First-principles data

In the lab, LiBiO2 (Ibam) shows a volume of 14.51 Å³/atom (diffraction). When LiBiO<sub>2</sub> (P6<sub>3</sub>/mmc) is calculated with SevenNet-l3i5 (machine-learned potential), the atomic volume is 17.5 Å³/atom. When SrPbSn2O6 (P4/mmm) is calculated with DFT-PBE, the atomic volume is 14.3 Å³/atom. When SnSi<sub>4</sub>Ge<sub>5</sub> (R3m) (-0.5% biaxial strain in the (10-10) plane) is calculated with GFN1-xTB (tight binding), the atomic volume is 23.9 Å³/atom. When Ge8STe7 (Pmmm) is calculated with DFT-PBEsol, the atomic volume is 24.9 Å³/atom. When In5AlSb6 (P3m1) is calculated with optB88-vdW, the atomic volume is 35.7 Å³/atom. In experiments on Zr3O (R-3c), the volume is 17.83 Å³/atom (diffraction). When Zr<sub>3</sub>O (P6<sub>3</sub>22) is calculated with MACE-MPA-0 (machine-learned potential), the atomic volume is 18.3 Å³/atom. We ran DFT-PBEsol on Mg<sub>2</sub>GeSiO<sub>6</sub> (R3) (+0.5% biaxial strain in the (0001) plane) and found that its atomic volume is 9.4 Å³/atom. When InSb (F-43m) is measured, the volume is 33.85 Å³/atom (diffraction). We ran DFT-PBE on wurtzite indium antimonide and found that its atomic volume is 36.5 Å³/atom.